Simulation summary

HfGeSi2O8 in No. 119 was studied in hybrid DFT (HSE06), where its computed band gap equals 3.29 eV.

Within DFT (PBEsol), PtNi2IrSc2 in No. 15 ([001]–[010] shear strain: +3.38%) is found to have a density of states within about 0.4 eV of the Fermi level of 0.861 states/eV per atom, an energy relative to the unstrained cell of 4.280 meV/atom and a shear stress of 2.719 GPa.

Within DFT (r2SCAN), CV2 in No. 164 (-1% (11-20) biaxial strain) is found to have a mean Fermi velocity of 2.402 10⁵ m/s, an energy relative to the unstrained cell of 3.494 meV/atom and a mean in-plane stress, positive in tension of -5.346 GPa.

Within DFT (PBEsol), Au2Pd6Re in No. 12 is found to have a mean distance from the Re site to its 12 nearest neighbours of 2.746 Å.

Within PET-OMAD-S+D3(BJ) (machine-learned potential), C17H22B10 in No. 2 (external pressure of 1 GPa) is found to have a volume of 8.1 Å³/atom. When C17H22B10 (P-1) at ambient pressure is measured, the volume is 9.63 Å³/atom (293 K, diffraction).

Mn4CrNb5 in No. 123 was studied in PET-OMat-S (machine-learned potential) (remark: without LO-TO splitting), where its top optical phonon equals 295 cm-1.

Within rev-vdW-DF2, NbW3S4Se4 in P-6m2 is found to have a density of states within about 0.4 eV of the Fermi level of 0.243 states/eV per atom.

Within r2SCAN+D3(BJ)-ATM, C5H6N2S5 in P-1 is found to have a hole mass (harmonic mean over directions) of 3.918 m_e.

Within DFT (LDA), PbFBr in No. 63 (P21/m starting geometry) is found to have a computed band gap of 2.76 eV.

LiSb3O4Br2 in No. 38 (under biaxial strain of +2% in the (100) plane, other dimensions fixed) was studied in hybrid DFT (HSE06), where its computed band gap equals 2.58 eV.

Within PET-MAD-S 1.6 (machine-learned potential), ordered Ba0.5Sr0.5AgAuSnSe4 in No. 3 (+2% (001) biaxial strain) is found to have a volume of 28.4 Å³/atom.

Within HSE12s, ZnAg2SiS2Te2 in No. 5 is found to have a computed smallest direct gap of 1.722 eV and a median energy of the optical transitions of 5.577 eV.

6H-SiC ([1-100]–[11-20] shear strain: +1.5%) was studied in SCAN, where its computed band gap equals 2.25 eV. In experiments on unstrained SiC (6H, P63mc), the band gap is 3.0 eV (300 K).

MnSnGe in I4mm was studied in DFT (PBEsol), where its density of states within about 0.2 eV of the Fermi level equals 0.493 states/eV per atom, its mean Fermi velocity equals 5.066 10⁵ m/s, its spin polarisation near the Fermi level equals -3.20 % and its largest spin moment on one atom equals 2.466 μB.

In4Y in No. 11 was studied in PET-OMat-S (machine-learned potential), where its lowest optical phonon at the zone centre (negative if imaginary) equals 27.87 cm⁻¹.

Within DFT (PBEsol), wurtzite MnTe (-1% (10-10) biaxial strain) (remark: not the ground state) is found to have a density of states within about 0.2 eV of the Fermi level of 0.658 states/eV per atom, a mean Fermi velocity of 1.389 10⁵ m/s, a spin polarisation near the Fermi level of -69.99 %, a largest spin moment on one atom of 4.277 μB, an energy relative to the unstrained cell of 1.038 meV/atom and a mean in-plane stress, positive in tension of -0.464 GPa. Experimentally, unstrained MnTe (NiAs type, P63/mmc) has an ordered moment of 5 μB (for Mn).